Calculated properties

According to LDA, Pb₂AsF (space group Pmmn) (remark: doubtful: it includes the strain energy of another functional's geometry) has a formation energy of -0.81 eV/atom.

At the PET-OMAD-S+D3(BJ) (machine-learned potential) level, Zn₃STe₂ (space group P3m1) shows a formation energy of -0.44 eV/atom.

At the PET-OMat-S (machine-learned potential) level, ordered VS₁.₅Se₀.₅ (space group P-6m2) (ordered, space group P-6m2, 20% unlike pairs) (remark: doubtful: it includes the strain energy of another functional's geometry) shows a formation energy of -0.81 eV/atom.

According to r²SCAN, Ga₅BN₄P₂ (space group P3m1) has a formation energy of -0.44 eV/atom.

According to r²SCAN, ordered K₃Ta₀.₅Nb₀.₅Se₄ (space group R3) has a formation energy of -1.33 eV/atom.

According to MACE-MPA-0 (machine-learned potential), NbTa₂TiSi₈ (space group Pmm2) has a formation energy of -0.43 eV/atom.

According to GGA-PBEsol, HgMgF₃ (space group Pm-3m) has a formation energy of -2.42 eV/atom.

According to LDA, ordered Zr₀.₅Hf₀.₅O₂ (space group Pmmn) has a formation energy of -3.93 eV/atom.

According to PET-OMat-S (machine-learned potential), ordered Ta₀.₅Nb₀.₅P (space group Cm) has a formation energy of -0.95 eV/atom.

According to GGA-PBEsol, Ca2ZrTiO6 (space group P4/mmm) has a formation energy of -3.16 eV/atom.

Experiment gives PbCsI3 (Pnma) a formation enthalpy of -538.9 kJ/mol (solution calorimetry in DMSO). According to GGA-PBE, black orthorhombic PbCsI₃ has a formation energy of -1.17 eV/atom.

According to GGA-PBE, Sn₂Pt₂Y (space group I4/mmm) has a formation energy of -0.62 eV/atom.

According to GGA-PBEsol, MgNaCsSe₂ (space group P-4m2) has a formation energy of -0.80 eV/atom.

According to r²SCAN, Ta2Nb3N5 (space group R-3m) has a formation energy of -1.09 eV/atom.

At the r²SCAN level, TaSbO₅ (space group Pmma) (remark: doubtful: it includes the strain energy of another functional's geometry) shows a formation energy of -2.26 eV/atom.

According to SevenNet-l3i5 (machine-learned potential), H₂TaSbS₆ (space group R3) (remark: doubtful: it includes the strain energy of another functional's geometry) has a formation energy of -0.11 eV/atom.

At the LAK level, NiCo₂Fe (space group P4/mmm) (remark: doubtful: it includes the strain energy of another functional's geometry) shows a formation energy of -0.01 eV/atom.

At the GGA-PBE level, InAuLa (space group P-62m) shows a formation energy of -0.77 eV/atom.

According to PET-OMat-S (machine-learned potential), AlCuNCl (space group R3m) has a formation energy of -0.11 eV/atom.

According to PBE+U, V₂TiLi₆F₁₈ (space group C2) has a formation energy of -3.29 eV/atom.

At the GGA-PBEsol level, MoTa₂N₃ (space group P-6) shows a formation energy of -0.96 eV/atom.

At the PET-OMat-S (machine-learned potential) level, MgCdSe2 (space group P3m1) (P3m1 order with 25% unlike pairs) shows a formation energy of -0.94 eV/atom.

According to rSCAN, Ni₂Ir₃FeSi₃ (space group P3m1) (remark: doubtful: it includes the strain energy of another functional's geometry) has a formation energy of -0.24 eV/atom.

At the LDA level, Hf3Zr3AlGe (space group R-3) (remark: doubtful: it includes the strain energy of another functional's geometry) shows a formation energy of -0.28 eV/atom.

According to LDA, AsSbSeTe₂ (space group R3m) has a formation energy of -0.12 eV/atom.

In the lab, SiC (F-43m) shows a formation enthalpy of -66.9 kJ/mol (3C, 300 K). According to GGA-PBEsol, 3C-SiC (space group F-43m) has a formation energy of -0.28 eV/atom.

At the PET-OMAD-S+D3(BJ) (machine-learned potential) level, Zn5S4Te (space group R3m) shows a formation energy of -0.72 eV/atom.

At the LDA level, ordered GaSe₀.₇₅S₀.₂₅ (space group P-6m2) (remark: doubtful: it includes the strain energy of another functional's geometry) shows a formation energy of -0.58 eV/atom.

At the r²SCAN+rVV10 level, Cr₃NbO₈ (space group Pm) (remark: doubtful: it includes the strain energy of another functional's geometry) shows a formation energy of -2.40 eV/atom.

At the LDA level, Li₂C₃ (space group C2/m) shows a formation energy of 0.35 eV/atom.

At the PBE+SOC level, InSn₂N (space group P6₃/mmc) (remark: doubtful: it includes the strain energy of another functional's geometry) shows a formation energy of 0.31 eV/atom.

According to r²SCAN+rVV10, W₂MoNbS₄Se₄ (space group P-6m2) has a formation energy of -0.89 eV/atom.